Formula, Space group, Case, Functional, Remark, Result, lab value
MgZnSeS, P1, "+2.4% biaxial strain in the (001) plane, other dimensions held", PET-MAD-S 1.6 (machine-learned potential), -, "energy relative to the unstrained cell 10.08 meV/atom; mean in-plane stress, positive in tension 2.882 GPa", -
CsTlCu2Br3Cl, P1, biaxially strained by +2.4% in the (001) plane, DFT (r2SCAN), without LO-TO splitting, highest zone-center phonon 355 cm-1, -
NaAu3TiS4, P-43m, -, hybrid DFT (HSE06), -, computed band gap 1.17 eV, -
Zn2GeTe4, I-42m, +1.5% [100] uniaxial strain, hybrid DFT (HSE06), -, lowest optical phonon at the zone centre (negative if imaginary) 54.86 cm⁻¹, -
GaAl5N5As, Cm, -, PET-OMAD-S (machine-learned potential), without LO-TO splitting, highest zone-center phonon 712 cm-1, -
Pb4SiGe5, Cm, -, BEEF-vdW, -, volume 31.3 Å³/atom, -
AuSeO3, P-1, -, rVV10, doubtful, electron effective mass 0.77 m_e, -
V3Zn6Al2Ga, C2/m, at 8 GPa, DFT-PBEsol, -, volume 12.8 Å³/atom, -
zincblende HgS, -, +0.5% [001] uniaxial strain, hybrid DFT (HSE06), -, volume 26.1 Å³/atom, unstrained HgS (F-43m): volume 25.05 Å³/atom (diffraction)
MgZnCdHgSe4, I-4, -, Hartree-Fock, -, volume 28.8 Å³/atom, -
Na3Ba3AsSb2, P-62m, -, DFT-PBEsol, -, electron effective mass 0.21 m_e, -
Mg3Hf2ZrPd6, Immm, -, rev-vdW-DF2, -, density of states within about 0.4 eV of the Fermi level 0.617 states/eV per atom, -
HgSnSbBi, R3m, -, DFT-PBEsol, without LO-TO splitting, highest zone-center phonon 155 cm-1, -
AgAlTe2, P4_2/m, -, MACE-MPA-0 (machine-learned potential), without LO-TO splitting, highest zone-center phonon 332 cm-1, -
HfZn3, P6_3/mmc, -, MS2, doubtful: it includes the strain energy of another functional's geometry, formation energy -0.22 eV/atom, -
Co2PtPdSi2, P4mm, "uniaxially strained by +2.25% along [110], zero transverse strain", DFT-PBEsol, -, lowest optical phonon at the zone centre (negative if imaginary) 86.81 cm⁻¹, -
InGaS3, Cmc21, +0.75% biaxial strain in the (010) plane, HSE12+SOC, -, computed band gap 2.99 eV, unstrained InGaS3 (P61): band gap 2.73 eV (imaging spectroscopic ellipsometry)
Bi2S2BrI, Pmm2, lattice parameters set to Lu2S2BrI values, optB88-vdW, -, computed band gap 1.35 eV, -
TiSi2C3, P3m1, -, DFT-PBEsol, -, formation energy -0.14 eV/atom, -
ScZnPO, P4/nmm, -, DFT-PBEsol, -, volume 14.3 Å³/atom, -
SbLaO3, R3m, -, hybrid DFT (HSE06), -, volume 21.0 Å³/atom, -
Ca2MnSeO6, I4/m, -, PET-OMat-S (machine-learned potential), not the ground state, highest zone-centre vibration of the computed cell 570.7 cm⁻¹, -
HgMg5S3Se3, P3m1, -, DFT-PBEsol, -, lowest optical phonon at the zone centre (negative if imaginary) 22.44 cm⁻¹, -
ZnSe, Fm-3m, "(001) plane strained biaxially by +3%, remaining dimensions unchanged", mBEEF, -, "density of states within about 0.2 eV of the Fermi level 0.312 states/eV per atom; mean Fermi velocity 3.693 10⁵ m/s; energy relative to the unstrained cell 25.19 meV/atom; mean in-plane stress, positive in tension 5.398 GPa", -
Pb2LaNbO6, I4/m, -, r²SCAN+rVV10, -, hole mass (harmonic mean over directions) 0.656 m_e, -
Sc3In3Sn2GeAl3, P-1, -, PET-OMat-S (machine-learned potential), -, shear modulus (Hill average) 24.33 GPa; Young's modulus (Hill average) 65.22 GPa; highest zone-centre vibration of the computed cell 239.9 cm⁻¹; energy of mixing from ScInSnAl and ScInGeAl in the Pmmm structure 5.059 meV/atom; Poisson's ratio (Hill average) 0.341; longitudinal speed of sound in a polycrystal 4.197 km/s, -
Nb2AlC, R3m, -, hybrid DFT (HSE06), without LO-TO splitting, highest zone-center phonon 661 cm-1, -
AuIn3As2Te2, P-4m2, shear strain of +4.5% between the [110] and [001] directions, DFT-PBEsol, -, lowest optical phonon at the zone centre (negative if imaginary) 19.18 cm⁻¹, -
tetragonal rutile SnO2, -, shear strain of +1.2% between the [001] and [110] directions, DFT-PBEsol, -, lowest optical phonon at the zone centre (negative if imaginary) 104.2 cm⁻¹, -
MoCo8, I4/mmm, -, hybrid DFT (HSE06), -, formation energy -0.01 eV/atom, -
RbLuTe2, P6_3/mmc, -, DFT (r2SCAN), -, hole mass (harmonic mean over directions) 0.398 m_e, -
CaZnO2, Cmcm, -, optB88-vdW, -, computed smallest direct gap 2.260 eV, -